With DFT-PBEsol, we obtain for the (100) face of Pt2Sn [I4/mmm] (9.8-Å-thick slab) a surface energy of 1.5 J/m².
With DFT-HSE06, we obtain for Sn3Ge3Cl16 [P1] (remark: doubtful: it includes the strain energy of another functional's geometry) an energy of mixing from Sn3Cl8 and Ge3Cl8 in the P21/c structure of 6.912 meV/atom.
With r²SCAN+D3(BJ), we obtain for a sheet of SnZrBr6 [C2/m] (1-layer-thick film) an electron effective mass of 0.69 electron masses.
Calculations on Fe3Pt2Ni5 [P4/mmm] with DFT-r2SCAN yield a lowest optical phonon at the zone centre (negative if imaginary) of 45.47 cm⁻¹.
Calculations on Ba5Ta3NbO15 [P3m1] with MACE-MPA-0 (machine-learned potential) yield a shear modulus (Hill average) of 55.05 GPa, a Young's modulus (Hill average) of 142.2 GPa, a highest zone-centre vibration of the computed cell of 818.0 cm⁻¹, an energy of mixing from Ba5Ta4O15 and Ba5Nb4O15 in the P-3m1 structure of -4.057 meV/atom, a Poisson's ratio (Hill average) of 0.291 and a longitudinal speed of sound in a polycrystal of 5.092 km/s.
With DFT (LDA), we obtain for the (001) surface of SrPd4Si2 [P42/mnm] (5.6 Å film) (remark: doubtful: it includes the strain energy of another functional's geometry) a surface energy of 1.7 J/m².
With DFT-PBEsol, we obtain for the (110) face of AgCuSn [F-43m] (10.7-Å-thick slab) (remark: doubtful) a density of states within about 0.2 eV of the Fermi level of 0.436 states/eV per atom.
With DFT-HSE06, we obtain for the (100) face of ordered PdSe0.5S1.5 [P21] (17.3-Å-thick slab) an ionization energy of 5.8 eV.
With DFT-r2SCAN, we obtain for a sheet of In2ZrI6 [R-3] (4 layers) an ionization energy of 5.7 eV.
With N12-SX, we obtain for LSO [P21/c] a calculated widest gap near the Fermi level of 6.044 eV and a calculated gap between filled and empty levels of 6.044 eV. In the lab, Lu2SiO5 (C2/c) shows an optical gap of 6.6 eV (8 K).
With HISS, we obtain for Hf5ZrAlAs2 [Amm2] a volume of 20 Å³ per atom.
Calculations on the neutral rhodium vacancy (VRh) (site 3 of 3) in Rh4Sn5 [Fmmm] (Rh-rich limit, 36-atom supercell) with DFT-r2SCAN yield a formation energy of 1.3 eV.